First-principles data

When trigonal Cd6Te5Se (space group P31m) is calculated with HSE06 (remark: doubtful: it includes the strain energy of another functional's geometry), the energy of mixing from CdSe and CdTe in the P63mc structure is 5.065 meV/atom.

We ran r²SCAN+D3(BJ)-ATM on YInO3 (space group Pnma) and found that its calculated band gap is 3.47 eV. When YInO3 (P63cm) is measured, the band gap is 3.8 eV (powder, diffuse reflectance edge).

When MgLuYAl (space group F-43m) is calculated with PET-OMAD-S (machine-learned potential), the shear modulus (Hill average) is 33.47 GPa, the Young's modulus (Hill average) is 83.92 GPa, the elastic constant C11 is 77.05 GPa, the elastic constant C12 is 46.61 GPa, the elastic constant C44 is 56.32 GPa and the Poisson's ratio (Hill average) is 0.254.

When tetragonal GaTi2Sb3 (space group P-4m2) is calculated with PBEsol, the bulk modulus is 102 GPa.

We ran MACE-MPA-0 (machine-learned potential) on cubic Ag3Pt (space group Pm-3m) (+2% strain along [001], no Poisson relaxation) and found that its lowest optical phonon at the zone centre (negative if imaginary) is 91.51 cm⁻¹.

When orthorhombic ordered BaHf0.5Ti0.5RhAs2 (space group C222) is calculated with r2SCAN, the density of states within about 0.2 eV of the Fermi level is 0.406 states/eV per atom.

When orthorhombic MgGePN (space group I212121) is calculated with r2SCAN, the electron effective mass is 0.18 electron masses.

When η-AuSn4 (space group Ccce) is calculated with r²SCAN+SOC, the density of states within about 0.4 eV of the Fermi level is 0.400 states/eV per atom.